First-principles data

ZnCo (Pm-3m, No. 221) by DFT-LDA → average volume per atom 10.9 Å3/atom
Sn2GeMgO4, sheet, +1.6% uniaxial strain along a shortest lattice vector by DFT (PBE) → effective mass of electrons 1.69 m0
PbSiC₂ (R3m, No. 160), on the lattice of SnSiC2 by DFT (PBE) → average nearest-neighbor distance 1.940 Å, average distance from the Pb site to its 4 nearest neighbors 2.174 Å
C15 ZrV2 (Fd-3m) by MACE-MPA-0 (machine-learned potential) → average volume per atom 16.6 Å3/atom; vs experiment: volume 17.01 Å³/atom (diffraction)
BaSrHf₂S₆ (P-6m2, No. 187) by RPBE (remark: doubtful: it includes the strain energy of another functional's geometry) → heat of formation -1.82 eV/atom
ZnAl₂Se₄ (Fmm2, No. 42) by PET-OMAD-S (machine-learned potential) → relative energy E_rel (reference: I-4 ordering) 6.098 meV/atom
Cs₂PbGeO₄ (C2, No. 5) by r2SCAN meta-GGA → unit-cell parameter a 7.646 Å, unit cell dimension b 10.12 Å, cell parameter along the c axis 5.762 Å, theoretical density 5.133 g/cm3, average nearest-neighbor distance 2.163 Å, β (conventional cell) 117.8 °
NbW₂MoS₈ (Pmm2, No. 25) by r2SCAN+D3(BJ) → unit-cell parameter a 3.213 Å, unit cell dimension b 12.20 Å, cell parameter along the c axis 5.567 Å, theoretical density 6.186 g/cm3, average nearest-neighbor distance 2.412 Å, smallest first-neighbour distance of sulfur 2.404 Å
cubic KNbO₃ by GW (G0W0@PBEsol) → computed VBM–CBM gap 2.59 eV
paramelaconite (Cu₄O₃) by DFT-LDA → average DOS within approximately ±0.4 eV of the Fermi level 0.470 states/eV per atom, electron spin polarization in an energy window around E_F 2.84 %, maximum atom-resolved spin moment 0.145 Bohr magnetons; vs experiment: ordered moment 0.46 μB (for Cu, on Cu²⁺, the only magnetic site, by neutron diffraction, on a natural single crystal)
W₂Se₃Te (Imm2, No. 44) by PET-MAD-S 1.6+D3(BJ) (machine-learned potential) → Hill shear modulus 27.91 GPa, polycrystalline Young's modulus (Hill) 68.70 GPa, Hill-averaged Poisson ratio 0.231
Ba₂AgSb (Fm-3m, No. 225) by r2SCAN meta-GGA (remark: doubtful: the k-points may have missed a band edge, or a crossing of bands) → computed VBM–CBM gap 0.45 eV
AuAl (P21/m) by DFT (PBE) → average volume per atom 17.7 Å3/atom
Mg₃Cd₃P₄ (P-42m, No. 111) by DFT (PBEsol) → average volume per atom 22.1 Å3/atom
Ta₂NbWO₈ (Imm2, No. 44), -1.6% biaxial strain in the (001) plane by r2SCAN meta-GGA → computed VBM–CBM gap 0.00 eV
Re₃Mn₃In₂C₂ (Pmmm, No. 47) by DFT (PBE) (remark: not the ground state; doubtful: it includes the strain energy of another functional's geometry) → heat of formation 0.22 eV/atom